PBEsol predicts that ZnGaSbTe (R3m) has an enthalpy of formation of -0.2 eV atom⁻¹.
PBEsol+D3(BJ) gives ordered Mg0.25Cd0.25Zn0.5O (I-4m2) (remark: doubtful: the gap is so narrow that the bands may be inverted) a CBM effective mass of 0.19 m0.
PET-OMAD-S+D3(BJ) (machine-learned potential) predicts that Sn2SiS2Se4 (P3m1) (at the lattice parameters of Sn2GeS2Se4) (remark: doubtful: it relaxed to a cell whose proportions differ from the given one's by over 8%; without LO-TO splitting) has a top zone-centre optical mode of 428 cm-1.
Measurements on unstrained AlSb (F-43m) find a volume of 28.86 Å³/atom (diffraction). PET-OMAD-S (machine-learned potential) predicts that wurtzite AlSb (P63mc) (-0.75% biaxial strain in the (0001) plane) has a V/N of 29 Å³ per atom.
r2SCAN+rVV10 predicts that NiPtF6 (R-3) (under biaxial strain of +0.75% in the (10-10) plane) has a maximum local spin moment of 1.733 μB, a total energy per atom referenced to zero strain of 0.423 meV per atom and an average in-plane stress (tensile positive) of 0.793 GPa.
Measurements on unstrained SeO2 (P42/mbc) find a refractive index of 1.76 (at 589 nm). G0W0+BSE gives β-SeO2 (under biaxial strain of +1.6% in the (001) plane) a binding energy E_b of the lowest-energy direct exciton of 0.969 eV, an E_opt (first bright exciton) of 4.769 eV and a refractive index n at 589 nm with electron-hole interaction of 2.102.
Experiment gives unstrained MgTe (F-43m) a band gap of 3.5 eV (quoted in the Experimental column of Table 1). HSE06+D3 predicts that MgTe (R-3m) (under uniaxial strain of +1% in the [11-20] direction) has a theoretical minimum direct band gap of 2.980 eV, a total energy per atom referenced to zero strain of 0.352 meV per atom and a uniaxial stress (tension positive) of 0.346 GPa.
PBEsol gives Li2CdSiSe4 (I-4) (uniaxial strain ∥ [100]: -2.4%, transverse dimensions constant) (remark: without LO-TO splitting) a top zone-centre optical mode of 414 cm-1.
evGW0@r2SCAN gives rhombohedral Al4C3 (R-3m) a theoretical minimum direct band gap of 2.909 eV.
PBEsol gives NbNiGe (P4/nmm) a V/N of 14 Å³ per atom.
r2SCAN0 predicts that HgMoO4 (C2/c) (under uniaxial strain of +2.4% in the [100] direction) has a theoretical minimum direct band gap of 4.654 eV.
vdW-DF-cx predicts that ordered In0.5Ga0.5As0.5P0.5 (R3m) (remark: doubtful: it includes the strain energy of another functional's geometry) has an energy of mixing ΔE_mix (reference states: InGaP2 and InGaAs2, both in space group R-3m) of 19.21 meV per atom.
r²SCAN gives La2Ir2Ag (Immm) a V/N of 23 Å³ per atom.
PBEsol predicts that Ti2PtIn (P4/mmm) has a DOS within ~0.2 eV of E_F of 1.113 states/eV per atom, a mean carrier speed at the Fermi energy of 3.421 10⁵ m/s, a Voigt–Reuss–Hill shear modulus of 50.95 GPa, a Young's modulus E in the Hill approximation of 137.8 GPa, a single-crystal elastic constant C11 of 189.4 GPa and a single-crystal elastic constant C12 of 140.1 GPa.
r²SCAN gives Rh3Cu (P4/mmm) a DOS within ~0.2 eV of E_F of 0.978 states/eV per atom, a Voigt–Reuss–Hill shear modulus of 118.8 GPa, a Young's modulus E in the Hill approximation of 306.0 GPa, a single-crystal elastic constant C11 of 421.1 GPa, a single-crystal elastic constant C12 of 132.4 GPa and a single-crystal elastic constant C13 of 190.6 GPa.
PET-MAD-S 1.6 (machine-learned potential) gives ZnCdSn3O8 (Cm) (under uniaxial strain of +1% in the [010] direction) a V/N of 13 Å³ per atom.